{"formula": "MgCuO₂", "sg": "P6̄m2, #187", "xc": "PBE", "remark": "without LO-TO splitting", "maximum zone-center phonon frequency (no LO-TO splitting) [cm^-1]": 522}
{"formula": "In₄TeSeS₂", "sg": "P3m1, #156", "xc": "LDA", "remark": "doubtful: it includes the strain energy of another functional's geometry", "E_form [eV/atom]": -0.47}
{"formula": "KEuHfNbO6", "sg": "F-43m", "xc": "r2SCAN", "maximum local spin moment [μB]": 6.796}
{"formula": "Au2CuSn3", "sg": "P-3m1", "xc": "PBEsol", "E_form [eV/atom]": -0.18}
{"formula": "W6ZnSiSe6", "sg": "P-6", "case": "at 3 GPa", "xc": "PET-OMAD-S (machine-learned potential)", "V/N [Å³ per atom]": 17.5}
{"formula": "GeSi₂O₆", "sg": "C2, #5", "case": "(001) plane strained biaxially by +3%, remaining dimensions unchanged", "xc": "PET-OMat-S (machine-learned potential)", "strain energy [meV atom⁻¹]": 6.931, "half-trace of the in-plane stress tensor (compression negative) [GPa]": 2.521}
{"formula": "NaNO₂", "sg": "Imm2, #44", "observed": "volume 13.92 Å³/atom (diffraction)", "xc": "PBE+D3", "V/N [Å³ per atom]": 13.6}
{"formula": "KTlAl2F8", "sg": "Cmmm", "xc": "vdW-DF-cx", "harmonic average of the effective mass of holes over crystal directions [m_e]": 1.465}
{"formula": "NbSiC₂", "sg": "P3m1, #156", "xc": "MACE-MPA-0 (machine-learned potential)", "remark": "without LO-TO splitting", "maximum zone-center phonon frequency (no LO-TO splitting) [cm^-1]": 700}
{"formula": "GaAlAs₂", "sg": "Cm, #8", "xc": "HSE06@PBE", "calculated Eg^dir [eV]": 1.887}
{"formula": "Zr₃Mo₃GaSn", "sg": "R3, #146", "case": "at 3 GPa", "xc": "PBEsol", "a-axis lattice constant [Å]": 7.385, "c [Å]": 8.931, "density [g/cm^3]": 8.857, "mean NN distance [Å]": 2.627, "shortest Sn–neighbor distance in the first coordination shell [Å]": 2.870, "distance from Sn to its farthest first-shell neighbor [Å]": 2.982}
{"formula": "CaZn₂PSb", "sg": "Pmmm, #47", "xc": "PET-MAD-S 1.6 (machine-learned potential)", "remark": "without LO-TO splitting", "maximum zone-center phonon frequency (no LO-TO splitting) [cm^-1]": 314}
{"formula": "BaSrTi₂O₆", "sg": "Fm3̄m, #225", "case": "+3% (001) biaxial strain", "xc": "PET-OMat-S (machine-learned potential)", "V/N [Å³ per atom]": 13.2}
{"formula": "MgZnNBr", "sg": "R3m, #160", "xc": "LDA", "me* [m_e]": 0.15}
{"formula": "LaY₃O₆", "sg": "R3, #146", "case": "-0.5% (0001) biaxial strain", "xc": "HSE06@PBE", "calculated Eg^dir [eV]": 6.352}
{"formula": "Li₂HgSiTe₄", "sg": "I4̄2m, #121", "xc": "r2SCAN", "remark": "doubtful", "harmonic average of the effective mass of holes over crystal directions [m_e]": 0.366}